DFT results

Ta₄Nb₃W [No. 123] was studied in r²SCAN, where its intrinsic resistivity at 300 K equals 17.2 micro-ohm cm. Within PBEsol, TaGe [P213] is found to have an intrinsic resistivity at 300 K of 19.8 micro-ohm cm. Within PBEsol, ZrAl2Ga [P4/mmm] (on the lattice of ZrZn2Ga) is found to have an intrinsic resistivity at 300 K of 10.6 micro-ohm cm. Cu3Au-type Au₃Li was studied in r²SCAN, where its intrinsic resistivity at 300 K equals 8.0 micro-ohm cm. RuPtAl₂ [No. 47] was studied in PBEsol, where its intrinsic resistivity at 300 K equals 7.5 micro-ohm cm. Within PBEsol, La3ScO [Pm-3m] is found to have an intrinsic resistivity at 300 K of 26.3 micro-ohm cm. C54 TiSi₂ (under biaxial strain of +1% in the (010) plane) was studied in PBEsol, where its intrinsic resistivity at 300 K equals 11.5 micro-ohm cm. In the lab, unstrained TiSi2 (Fddd) shows a resistivity of 16.9 μΩ cm (295 K). ZrRu4Al3 [P4/mmm] was studied in r²SCAN, where its intrinsic resistivity at 300 K equals 15.2 micro-ohm cm.